PET-OMAD-S (machine-learned potential) predicts that MoWS6 in P4mm (remark: doubtful: it relaxed to a cell whose proportions differ from the given one's by over 8%) has a volume of 28.4 Å³/atom. Experiment gives unstrained MoPt2Si3 (Pmc21) a volume of 14.57 Å³/atom (293 K, diffraction). GGA-PBEsol predicts that MoPt2Si3 in Pmc2_1 (uniaxial [100] strain of +1%) has a volume of 14.6 Å³/atom. GGA-PBE gives SrSnS3 in R3m a reciprocal of the direction-averaged inverse hole effective mass of 1.276 m_0. revTPSS gives Ca5Ga2As6 in Pbam (remark: doubtful: it includes the strain energy of another functional's geometry) a formation energy from the elements of -1.02 eV/atom. In the lab, ZnTe (cubic, F-43m) shows a band gap of 2.28 eV (300 K, direct). HSEsol predicts that ZnTe in P6_3mc has a calculated energy gap of 2.16 eV. rev-vdW-DF2 predicts that In5Al2N5Sb2 in R3m has a density of states within about 0.4 eV of the Fermi energy of 0.189 states/eV per atom. GGA-PBEsol predicts that γ-Ge3N4 in Fd-3m has a volume of 10.0 Å³/atom. SCAN predicts that VGe3 in Pm-3n (+2.4% strain along the [111] axis, no transverse cell relaxation) has a density of states within about 0.2 eV of the Fermi energy of 0.529 states/eV per atom, a spin polarisation near the Fermi level of -1.43 % and a largest atomic spin magnetic moment of 1.901 μ_B.